Compound	Symmetry	Case	Functional	Result	measured
GaS	R-3m	-	PBEsol+D3(BJ)	energy of formation -0.84 eV per atom	GaS (P63/mmc): formation enthalpy -210 kJ/mol (298 K)
argutite (germanium dioxide)	-	under +3.6% shear between [001] and [100]	AM05	calculated smallest direct gap 0.911 eV	unstrained GeO2 (rutile, P42/mnm): band gap 4.68 eV (10 K, optical absorption)
SrCO3 (strontium carbonate)	R3m, no. 160	biaxially strained by -2.25% in the (11-20) plane	MACE-MPA-0 (machine-learned potential)	energy relative to the unstrained cell 4.311 meV/atom; mean in-plane stress, positive in tension -2.329 GPa	-
Ca2GeP2	Cmc2_1, no. 36	-	PET-MAD-S 1.6 (machine-learned potential)	energy of formation -0.94 eV per atom	-